First-principles data

In experiments on TiNiSi (Pnma), the volume is 13.19 Å³/atom (diffraction). With MACE-MPA-0 (machine-learned potential), we obtain for TiNiSi (P-62m) an atomic volume of 13 Å³/atom.
With r2SCAN meta-GGA, we obtain for CaMg2CdO4 (Cmmm) (+3% biaxial strain in the (001) plane) an ε∞ (isotropic average) of 3.747 and a long-wavelength refractive index n∞ averaged over polarisation directions of 1.936.
Calculations on Zr3Au2In (P4/mmm) with HSE03+SOC yield an atomic volume of 20 Å³/atom.
Calculations on sodium selenoantimonate (I-42m) with PET-OMAD-S (machine-learned potential) yield a minimum optical phonon frequency ω_min at the Γ point (imaginary modes negative) of 31.45 cm-1.
Calculations on CoIr3Sb4Se4 (R3) with DFT (PBEsol) yield an elastic constant C13 of 89.78 GPa, an elastic constant C33 of 240.9 GPa, an elastic constant C44 of 96.62 GPa, a νH of 0.247, a longitudinal wave velocity of the polycrystalline aggregate of 4.955 km/s and a speed of sound (shear waves, polycrystal) of 2.872 km/s.
In the lab, unstrained BaAu2P4 (Fddd) shows a volume of 22.54 Å³/atom (293 K, diffraction). With PET-MAD-S 1.6 (machine-learned potential), we obtain for BaAu2P4 (Fddd) (+2% isotropic strain within the (010) plane) an atomic volume of 24 Å³/atom.
Calculations on Na2GeMoN4 (I-4) (+0.8% uniaxial strain along [001]) with DFT (PBEsol) yield an E(ε) − E(0) of 0.152 meV per atom and a stress along the uniaxial loading direction (positive for tension) of 0.430 GPa.
Calculations on Ga4Al3NP6 (R3m) with r2SCAN+D3(BJ) yield a hole conductivity effective mass (directional harmonic mean) of 0.307 m0.